optB86b-vdW predicts that ReW3Se4Te4 (P3m1) has a net magnetization of 0.05 μB/atom. PBE+U predicts that Ti2CrFeO6 (P1) has a net magnetization of 0.00 μB/atom. DFT-PBE gives Rb4Co7Ge2 (R-3m) a net magnetization of 0.91 μB/atom. DFT-PBEsol gives IrCo (R-3m) ([0001] axis strained uniaxially by -2.4%) a net magnetization of 0.00 μB/atom. DFT-PBEsol gives ScMn2Sb2 (P-3m1) a net magnetization of 0.00 μB/atom. DFT-PBE predicts that CuCo2Pd (P4mm) has a net magnetization of 0.90 μB/atom. DFT-PBEsol predicts that MgCuZn4O6 (P3m1) (in the unit cell of MgCdZn4O6) has a net magnetization of 0.01 μB/atom. DFT-PBEsol gives CuCr2S2Te2 (Cm) ((100) biaxial strain, ε = -0.75%) a net magnetization of 0.73 μB/atom. PW91 gives LaFeSi (I4_1md) a net magnetization of 0.54 μB/atom. DFT-r2SCAN gives Sr4Co3F14 (P-62m) a net magnetization of 0.43 μB/atom. DFT-PBEsol gives MnCoAl2 (P4/mmm) a net magnetization of 0.55 μB/atom. rVV10 gives MnMoP2 (P-6m2) (at 3 gigapascals) a net magnetization of 0.00 μB/atom. DFT-PBE gives CuMnSb (I-4m2) ((001) biaxial strain, ε = -2%) a net magnetization of 0.00 μB/atom. DFT-r2SCAN predicts that FeCoPtNi (Pm) has a net magnetization of 1.46 μB/atom. As measured, FeCoPtNi (alloy, Fm-3m) has a saturation moment per atom of 1.452 μB (50 K, isothermal magnetization). DFT-PBE gives Fe5Pd5B2 (F-43m) a net magnetization of 1.15 μB/atom. DFT-HSE06 gives Ti4CrMoN6 (C2/m) ([100] axis strained uniaxially by +3.6%) a net magnetization of 0.22 μB/atom.